{"compound": "scheelite strontium tungsten oxide (001)", "system": "8.9 Å film", "method": "DFT-PBEsol", "calculated min. direct gap [eV]": 4.415}
{"compound": "ordered Cs0.5K0.5F", "space_group": "P4/mmm, #123", "method": "HSE06@PBE", "calculated min. direct gap [eV]": 7.190}
{"compound": "Al1 N3 Sc2", "space_group": "I4/mmm, #139", "method": "DFT-r2SCAN", "calculated min. direct gap [eV]": 0.816}
{"compound": "β-trisilicon tetranitride", "method": "HSE06@PBE", "calculated min. direct gap [eV]": 5.953, "experimental value": "Si3N4 (c (cubic), Fd-3m): band gap 4.8 eV"}
{"compound": "ordered Ga0.8Al0.2As (100)", "space_group": "Imm2, #44", "system": "8.1 Å film", "method": "DFT-PBE", "calculated min. direct gap [eV]": 1.025, "experimental value": "Ga0.8Al0.2As (alloy, F-43m): band gap 1.7 eV (film, host layers of quantum well solar cell)"}
{"compound": "B20 RuGe", "method": "rev-vdW-DF2", "remark": "doubtful: the gap is so narrow that the bands may be crossed or inverted", "calculated min. direct gap [eV]": 0.222, "experimental value": "band gap 0.15 eV (B20 cubic, ceramic, electrical resistivity)"}
{"compound": "Bi2 Nb1 O8 V1 (100)", "space_group": "I-4m2, #119", "system": "7.4 Å film", "method": "DFT-r2SCAN", "calculated min. direct gap [eV]": 3.429}
{"compound": "zinc-blende titanium(IV) carbide", "method": "DFT-PBE", "calculated min. direct gap [eV]": 0.413}
{"compound": "low quartz (silicon(IV) oxide)", "system": "(0001)-oriented surface, 9.1 Å film", "method": "DFT-PBE", "calculated min. direct gap [eV]": 3.949, "experimental value": "bulk SiO2 (P42/mnm): optical gap 8.75 eV (single crystal, 290 K, optical absorption threshold)"}
{"compound": "As1 Ga1 In2 P2", "space_group": "Imm2, #44", "method": "HSE06+D3(BJ)", "calculated min. direct gap [eV]": 0.959}
{"compound": "Ir1 S1 Sb1 (110)", "space_group": "Pmn21, #31", "system": "12.1 Å film", "method": "PBE0@PBE", "calculated min. direct gap [eV]": 1.442}
{"compound": "wurtzite aluminium nitride", "method": "DFT-PBE", "calculated min. direct gap [eV]": 4.007, "experimental value": "band gap 6.2 eV (wurtzite, 300 K, direct)"}
{"compound": "ordered Sn0.5Ge0.5Se", "space_group": "P21/m, #11", "system": "free-standing 2D crystal, 1 layer", "method": "HSE06@PBE", "calculated min. direct gap [eV]": 1.596}
{"compound": "Ge2Si3", "space_group": "C2/m", "system": "(001) surface, 16.1 Å film, hydrogen-capped", "method": "DFT-PBE", "calculated min. direct gap [eV]": 0.997}
{"compound": "PbGeO4", "system": "(010) film, about 10 Å thick ({110} on the underlying tetragonal axes)", "method": "DFT-PBE", "remark": "doubtful: the gap is so narrow that the bands may be crossed or inverted", "calculated min. direct gap [eV]": 0.164}
{"compound": "Hf1 S1 Se1", "space_group": "P3m1, #156", "system": "free-standing 2D crystal, 4 layers", "method": "DFT-HSE06", "calculated min. direct gap [eV]": 2.290}
{"compound": "ordered Mg0.5Zn0.5O (010)", "space_group": "Pmc21, #26", "system": "5.6 Å film", "method": "DFT-PBEsol", "calculated min. direct gap [eV]": 2.094, "experimental value": "Mg0.5Zn0.5O (alloy, P63mc): band gap 4.5 eV (film)"}
{"compound": "Pt2 S7 Se1 Sn2", "space_group": "Cm, #8", "system": "free-standing 2D crystal, 2 layers", "method": "LAK", "calculated min. direct gap [eV]": 1.917}
{"compound": "indium monoiodide (010)", "space_group": "Cmcm, #63", "system": "6.2 Å film", "method": "r2SCAN+rVV10+SOC", "calculated min. direct gap [eV]": 2.481}
{"compound": "CuPt-ordered In2PAs", "space_group": "R3m", "system": "(11-20) surface, 6.3 Å film", "method": "PBE0@PBE", "calculated min. direct gap [eV]": 2.061}
{"compound": "tetragonal BaO2", "space_group": "I4/mmm", "system": "(001) surface, 3.4 Å film", "method": "DFT-PBEsol", "calculated min. direct gap [eV]": 2.702}
{"compound": "monoclinic GaAlO3 (001)", "space_group": "C2/m, #12", "system": "16.7 Å film", "method": "DFT-PBE", "calculated min. direct gap [eV]": 1.934, "experimental value": "GaAlO3 (alloy, R-3c): band gap 6.45 eV (film, XPS energy-loss onset)"}
{"compound": "ordered W0.25Mo0.75O3", "space_group": "Cm, #8", "system": "free-standing 2D crystal, 2 layers", "method": "HSE06@PBE", "calculated min. direct gap [eV]": 3.695}
{"compound": "ZrTiO4", "system": "(001) film, about 8 Å thick ({001} on the underlying tetragonal axes), with S for the outermost O", "method": "DFT-HSE06", "calculated min. direct gap [eV]": 2.497}